MnCaF6 (P312) was studied in OFR2, where its total magnetic moment per atom equals 0.4 μB per atom.
Cu5NiIr4 (P3m1) was studied in DFT-HSE06, where its total magnetic moment per atom equals 0.2 μB per atom.
Within SOGGA, Sn2V2SSe7 (P3m1) is found to have a total magnetic moment per atom of 0.0 μB per atom.
Within TM, Pt3Cr (I4/mmm) (AFM ↑↓↑↓) is found to have a total magnetic moment per atom of 0.0 μB per atom. Measurements on Cr0.25Pt0.75 (Pm-3m) find a saturation moment per atom of 0.63 μB (spontaneous magnetization).